DFT results

r²SCAN run on chromium trifluoride (space group R3̄c) finished: calculated bandgap = 3.02 eV
B3LYP run on Cs2MgSn3Se8 (space group P212121) (remark: it relaxed far from the starting structure) finished: a-axis lattice constant = 8.165 angstrom, b = 14.618 angstrom, lattice constant c = 19.337 angstrom; vs measured: a = 7.905, b = 12.766, c = 18.474 Å (293 K, diffraction, on the paper's own axes)
RPBE run on rock-salt sodium bromide (space group Fm3̄m) finished: bulk elastic modulus = 16 GPa; vs measured: bulk modulus = 19.9 GPa (298 K)
r²SCAN run on L12 scandium trialuminide finished: effective isotropic shear modulus μ = 79.7 GPa, tensile modulus (isotropic) = 186 GPa, Poisson's ratio (polycrystalline average) = 0.170, C11 = 198 GPa, C12 = 42.4 GPa, C13 = 42.4 GPa; vs measured: shear modulus = 68 GPa, Young's modulus = 164.2 GPa (polycrystal, ultrasonic pulse echo), Poisson's ratio = 0.22 (L1_2, 298 K)
r2SCANh run on disilver dimolybdate (space group P1̄) finished: enthalpy of formation = -1.57 eV/atom
revPBE+D3 run on cerium mononitride (space group Fm3̄m) finished: a-axis lattice constant = 4.998 angstrom; vs measured: a = 5.011 Å (NaCl type)
revPBE+D3 run on Rb₄Ge(P₂Se₆)₂ (space group Pca2₁) finished: enthalpy of formation = -0.52 eV/atom
AM05 run on Cd₄P₂I₃ (space group Pbca) finished: enthalpy of formation = -0.31 eV/atom